Calculated properties

La2Ga2O2Se3S in Pmc21
functional: SevenNet-0 (machine-learned potential)
volume: 20.3 Å³ per atom

Ti4W in No. 166
functional: r2SCAN meta-GGA
volume: 16.7 Å³ per atom

L21 GaNi2Ti
functional: N12
volume: 12.3 Å³ per atom
measured: volume = 12.71 Å³/atom (diffraction)

cubic Laves phase Pd2Sr in No. 227
functional: optB86b-vdW
volume: 20.1 Å³ per atom
measured: volume = 19.97 Å³/atom (diffraction)

B4Co4Mn3Ni in No. 38
functional: DFT (PBEsol)
volume: 8.6 Å³ per atom

AgGa4InSe4Te4 in No. 111
functional: SevenNet-0 (machine-learned potential)
volume: 29.6 Å³ per atom

RhCoP in P4/nmm
functional: DFT-LDA
volume: 11.4 Å³ per atom

GaTi3Zn2 in No. 123
functional: r²SCAN+SOC
volume: 15.3 Å³ per atom

SnTaV2 in No. 63, -1.5% biaxial strain in the (001) plane
functional: r2SCAN meta-GGA
volume: 15.9 Å³ per atom

CaLa2O6Ti in No. 12
functional: MACE-MPA-0 (machine-learned potential)
volume: 13.9 Å³ per atom

Sr3Tl2As4 in C2/m
functional: PET-OMAD-S (machine-learned potential)
volume: 28.0 Å³ per atom

NaCu3S2 in P-3m1
functional: DFT (PBEsol)
volume: 20.0 Å³ per atom